- Na2CdSi(110) [F-43m], 4.9 Å film: GGA-PBEsol electron work function 2.53 eV
- W3Ge2Si4 [C2/m], (001) surface, 13.7 Å film: LDA electron work function 4.60 eV
- Ni, (0001) film, about 12 Å thick: r²SCAN electron work function 4.92 eV
- PdTeSe(11-20) [P3m1], 7.9 Å film: GGA-PBEsol electron work function 4.74 eV
- FeNbO4 [Cmmm], (010) surface, 10.1 Å film: GGA-PBEsol (remark: not the ground state) electron work function 6.21 eV
- PdZn, film with its surfaces parallel to the (101) planes, about 9 Å thick, with Au for the outermost Zn: r²SCAN electron work function 5.20 eV
- SrPd2Ge2(100) [I4/mmm], 8.7 Å film: GGA-PBEsol electron work function 3.90 eV
- orthorhombic PtSi(001) [Pnma], 5.9 Å film: GGA-PBE electron work function 4.68 eV [experimental value: PtSi (Pnma): work function = 5.4 eV (300 K)]
- purple plague (AuAl2), (111) surface plane, 6.9 Å film: MS2 electron work function 4.41 eV
- HfZr2N3 [Pmmn], (010) surface, 9.2 Å film: GGA-PBE electron work function 2.15 eV
- Ba2PtAuAs2(11-20) [P-6m2], 8.8 Å film: GGA-PBE electron work function 3.36 eV
- SrAlSi [P-6m2], (11-20) surface, 4.2 Å film: r²SCAN electron work function 3.43 eV
- petříčekite (CuSe2), (100) surface plane, 15.0 Å film: r²SCAN+rVV10 electron work function 5.22 eV
- LaScTe, film with its surfaces parallel to the (100) planes, about 9 Å thick (on the ordered crystal's own axes), with W for the outermost Sc: r²SCAN electron work function 2.64 eV
- CdIn2, (001) film, about 8 Å thick ({111} on the underlying cubic axes): r²SCAN electron work function 4.15 eV
- PtNi2Si6(11-20) [P-3m1], 3.9 Å film: r²SCAN electron work function 4.60 eV
- CuBi(10-10) [P63/mmc], 11.3 Å film: GGA-PBEsol electron work function 4.06 eV
- NiPS3 [C2/m], 2D form, 1 layer: LDA (remark: not the ground state) electron work function 5.29 eV
- 1T-TaSe2 [P-3m1], sheet, 2 layers: rev-vdW-DF2 electron work function 4.98 eV [experimental value: TaSe2 (P63/mmc): work function = 5.5 eV (film, 4 layers, in-situ ultraviolet photoemission)]
- BP, neutral V_{P} defect in a sheet, 32-atom cell: GGA-PBE electron work function 4.47 eV
- RuO2(100) [P42/mnm], 8.9 Å film: GGA-PBEsol electron work function 5.65 eV [experimental value: RuO2 (P42/mnm): work function = 5 eV]
- PtNiGe2(010) [Pmc21], 11.9 Å film: GGA-PBE electron work function 4.69 eV
- CoB4(010) [Pnnm], 5.3 Å film: GGA-PBE electron work function 5.57 eV
- HfTa2C3(001) [I4/mmm], 20.2 Å film: GGA-PBEsol electron work function 3.69 eV